NbTaN [P4/nmm] | PBEsol | elastic constant C33 430.4 GPa | elastic constant C44 95.60 GPa | Poisson's ratio (Hill average) 0.306 | longitudinal speed of sound in a polycrystal 5.953 km/s | transverse speed of sound in a polycrystal 3.147 km/s | elastic Debye temperature 447.1 K
BaNiO3 [P63mc], +2.25% biaxial strain in the (0001) plane | HSE06 | calculated smallest direct gap 3.156 eV
KRbCs4As2 [P-6m2] | LDA | volume 39.5 Å³/atom
V4Fe5Ge [P4/mmm] | OFR2 | formation energy -0.14 eV/atom
Ba2IrO6 [Fm-3m], +4.5% biaxial strain in the (110) plane | TM | density of states within about 0.2 eV of the Fermi level 0.673 states/eV per atom
L10 FeNi [P4/mmm], +3.38% shear strain between [100] and [001] | PBEsol | magnetic moment 1.57 μB/atom [experiment: unstrained FeNi (alloy, Fm-3m): saturation moment per atom 1.64 μB (magnetic induction)]
PtO (platinous oxide) [P42/m] | PBEsol | formation energy -0.21 eV/atom [experiment: PtO (P42/mmc): formation enthalpy -71.2 kJ/mol, or -0.369 eV/atom (298 K)]
ZnCr [Pm-3m] | PBEsol+DMFT | largest lasting moment of a d shell in the paramagnet 3.599 μB | largest instantaneous moment of a d shell 3.806 μB
TiHf2SiO8 [P2/m], at 6 GPa | PBEsol | hole mass (harmonic mean over directions) 1.816 m_e
AlFe3Ta2 [P4/mmm] | PBEsol+DMFT | largest lasting moment of a d shell in the paramagnet 0.766 μB | largest instantaneous moment of a d shell 1.801 μB | mass enhancement of the quasiparticles 1.792
Y4Sb3Se [Pmm2] | r2SCAN | volume 29.4 Å³/atom
1T-titanium(IV) telluride [P-3m1], -3% biaxial strain in the (11-20) plane | HSE06+D3(BJ) | density of states within about 0.2 eV of the Fermi level 0.306 states/eV per atom | mean Fermi velocity 5.693 10⁵ m/s | energy relative to the unstrained cell 15.61 meV/atom | mean in-plane stress, positive in tension -3.787 GPa